B2 CuZr / DFT-PBEsol / density: 7.653 g/cm³ / mean distance to the nearest neighbour: 2.794 Å / lattice constant a: 3.226 Å / mean distance from the Zr site to its 8 nearest neighbours: 2.794 Å; vs measured: a = 3.256 Å (reference value quoted for comparison with XRD); CuZr (amorphous): density = 7.3 g/cm³
Al2BiAs (P-4m2) / DFT (r2SCAN) / density: 5.168 g/cm³ / mean distance to the nearest neighbour: 2.562 Å / lattice constant a: 4.242 Å / lattice constant c: 6.033 Å / mean distance from the Bi site to its 4 nearest neighbours: 2.693 Å
rock-salt zirconium nitride / WC / density of states within about 0.2 eV of the Fermi level: 0.334 states/eV per atom / mean Fermi velocity: 10.17 10⁵ m/s
rutile magnesium fluoride (P42/mnm), -1.5% biaxial strain in the (001) plane / DFT-PBE (remark: without LO-TO splitting) / top optical phonon: 513 cm-1; vs measured: unstrained MgF2 (rutile, P42/mnm): highest zone-centre phonon = 511.2 cm⁻¹ (single crystal, 300 K, Raman spectroscopy)
AgAl2Cu (Cm), +0.8% uniaxial strain along [001] / vdW-DF / density of states within about 0.2 eV of the Fermi level: 0.336 states/eV per atom / mean Fermi velocity: 10.25 10⁵ m/s
AsGaSe2Te (R3m), on the lattice of InGaSe2Te / vdW-DF-C09 / calculated smallest direct gap: 0.439 eV
Cu3MgS4 (P4mm), at 4 GPa / PBE+D3(BJ) / density of states within about 0.2 eV of the Fermi level: 0.339 states/eV per atom
hexagonal close-packed palladium / PET-OMAD-S (machine-learned potential) / volume: 15 Å³/atom; vs measured: Pd (Fm-3m): volume = 14.71 Å³/atom (diffraction)